Computed values

Within r2SCAN meta-GGA, TiMnSi4 (#3) is found to have a magnetization M of 0.00 Bohr magnetons per atom.
Within r2SCAN meta-GGA, ScPdB4 (#55) is found to have a Sc 3d PDOS per atom integrated over occupied states of 1.7, an occupied Sc 3d band center relative to the Fermi level of -3.45 eV, a Pd 4d PDOS per atom integrated over occupied states of 8.9, an occupied Pd 4d band center relative to the Fermi level of -4.98 eV, a B 2p PDOS per atom integrated over occupied states of 2.6 and an occupied B 2p band center relative to the Fermi level of -5.00 eV.
Ca5Te4Se (#71) was studied in r²SCAN+rVV10, where its DOS effective mass md* of the conduction band equals 0.95 m₀, its conduction band effective density of states Nc at 300 K equals 2.3e+19 cm⁻³, its energy offset of the second conduction band from the first equals 0.06 eV, its hole eff. mass equals 0.50 m₀, its density of states effective mass of holes equals 0.53 m₀ and its effective valence band density of states (300 K) equals 9.8e+18 cm⁻³.
Within r2SCAN meta-GGA, Cu3Ga7 (#229) is found to have a partial DOS of Cu 3d states at EF per eV and Cu atom of 0.093, a partial DOS of Ga 4s states at EF per eV and Ga atom of 0.099 and a partial DOS of Ga 4p states at EF per eV and Ga atom of 0.22.
Within r2SCAN meta-GGA, YIr2Zn3 (#191) (remark: metallic, and in good metals electrons carry most of the heat) is found to have a Pugh ratio (K/G) of 3.11, a longitudinal sound velocity of 4.40 km s⁻¹, a vt of 2.09 km s⁻¹, an average elastic wave velocity vm of 2.35 km s⁻¹, a T_Debye of 272 K and a κ_min of 0.72 W m-1 K-1.
KMgPuBr6 (#163) was studied in r²SCAN+U, where its E_above_hull equals 21 meV/atom and its calculated density equals 4.07 g/cm³.
Within r2SCAN meta-GGA, ErRu2Si2 (#139) is found to have a N(EF) of 0.42 per eV per atom.
Within r2SCAN meta-GGA, Hf4NbC5 (#87) is found to have a Drude plasma energy ħΩ_p of 4.67 eV, an RMS Fermi velocity of 7.48 ×10⁵ m/s, an interconnect figure of merit ρλ of 17.0 ×10⁻¹⁶ Ω m², an ωp,min of 4.66 eV, a largest principal value of ωp of 4.68 eV and a resistivity scaling figure of merit ρλ for the best axis of 16.7 ×10⁻¹⁶ Ω m².
Sr12Au5In (#71) was studied in r2SCAN meta-GGA, where its Drude plasma energy ħΩ_p equals 1.50 eV, its RMS Fermi velocity equals 2.12 ×10⁵ m/s, its interconnect figure of merit ρλ equals 52.0 ×10⁻¹⁶ Ω m², its ωp,min equals 1.28 eV, its largest principal value of ωp equals 1.71 eV and its resistivity scaling figure of merit ρλ for the best axis equals 44.3 ×10⁻¹⁶ Ω m².
Y3Pd7P4 (#12) was studied in r2SCAN meta-GGA, where its mean atomic volume equals 16.6 Å³ per atom.
V2Pd9Cu (P4/mmm) was studied in r2SCAN meta-GGA, where its N(EF) equals 1.00 per eV per atom.
Within r2SCAN meta-GGA, Sr2ZnMoN4 (#59) is found to have a DOS effective mass md* of the conduction band of 1.4 m₀, a conduction band effective density of states Nc at 300 K of 4.4e+19 cm⁻³, an energy offset of the second conduction band from the first of 0.96 eV, a hole eff. mass of 2.2 m₀, a density of states effective mass of holes of 3.6 m₀ and an effective valence band density of states (300 K) of 1.7e+20 cm⁻³.
Within r2SCAN meta-GGA, Ra2LaTaO6 (#12) is found to have a me* along b of 0.54 m₀, an effective electron mass at 3° to the c direction of 0.55 m₀ and a CB effective mass me* at 3° from the a* direction of 1.9 m₀.
Within r2SCAN meta-GGA, iron trialuminide (#63) is found to have a largest magnetic moment from the spin density integrated over an atomic sphere of 0.95 μ_B.
K2Ca(SO4)2 (#166) was studied in r2SCAN meta-GGA, where its ab-plane effective electron mass equals 0.70 m₀ and its electron effective mass along the c axis equals 0.82 m₀.
Mn3F8 (Cc) was studied in r²SCAN+U+rVV10, where its single-crystal elastic constant C11 equals 76.8 GPa, its single-crystal elastic constant C12 equals 27.3 GPa, its single-crystal elastic constant C13 equals 22.6 GPa, its single-crystal elastic constant C22 equals 112 GPa, its single-crystal elastic constant C23 equals 19.0 GPa and its single-crystal elastic constant C33 equals 20.9 GPa.
Within r2SCAN meta-GGA, Ti4NiZn5 (P4/mmm) is found to have an EFG Vzz (Ni) of 1.81 ×10²¹ V/m², an EFG asymmetry (Ni) of 0.00, a Ni quadrupolar coupling magnitude of 7.07 MHz and a frequency of the uppermost Ni NQR line of 3.54 MHz.
Within r2SCAN meta-GGA, Cr2IrB2 (#71) is found to have a ⟨V_Bader⟩(Cr) of 9.4 Å^3, a ⟨V_Bader⟩(Ir) of 17.3 Å^3 and a ⟨V_Bader⟩(B) of 8.4 Å^3.
Within HSE06 hybrid DFT, RbGeCl2F (#11) is found to have a theoretical band gap of 5.29 eV.
α-cobalt (#194) was studied in r2SCAN meta-GGA, where its unscreened plasma energy of the conduction electrons equals 7.16 eV, its minimum principal-axis bare plasma energy ħω_p,min equals 6.95 eV, its lowest volume plasmon energy Ep equals 6.62 eV, its Q_LSP (−ε′/ε″) at 633 nm equals 0.10, its total solar absorptance of an opaque surface equals 31 % and its visible transmittance T_vis at a film thickness of 10 nm equals 11 %. Experiment gives Co (P63/mmc) a plasma energy of 3.97 eV (Drude fit by eye to infrared optical constants).
Cs4PtAs2 (#166) was studied in r²SCAN+rVV10, where its magnetization M equals 0.00 Bohr magnetons per atom.
BaIr3Sn2 (#191) was studied in r2SCAN meta-GGA, where its volume-specific absorption cross-section σ_abs/V of a small sphere in H₂O (400–700 nm) equals 23 μm²/μm³ and its volume-specific absorption cross-section σ_abs/V of a small sphere in H₂O (700–1350 nm) equals 5.1 μm²/μm³.
Within r²SCAN+rVV10, EuInBr3 (#63) is found to have a μ0M of 0.48 T.
Within r²SCAN+rVV10, potassium oxopentachlororhenate(V) (#62) is found to have a bulk modulus B of 20 GPa.